DFT results

formula; space group; method; result; measured
ZnBeTe2; Pmc21, No. 26; r2SCAN+rVV10; "volumetric mass density 5.44 g/cm³; signed distance to the hull of all other phases (positive above) 18 meV per atom; atomization energy per atom 3.12 eV per atom"; -
Nb Σ3(112) with two C; -; VASP (PBEsol); "specific grain-boundary energy -0.247 J m-2; energy change on solute segregation -0.412 eV per solute; solute embrittlement potency (EP) -0.530 eV per solute"; -
PdP2 (palladium diphosphide); C2/c, No. 15; DFT-r2SCAN; "volumetric mass density 5.52 g/cm³; signed distance to the hull of all other phases (positive above) -166 meV per atom; atomization energy per atom 4.12 eV per atom"; density 5.638 g/cm³ (x-ray)
L10 FeNi; P4/mmm; DFT-PBE; average volume per atom 11.3 A^3/atom; volume 11.49 Å³/atom (diffraction)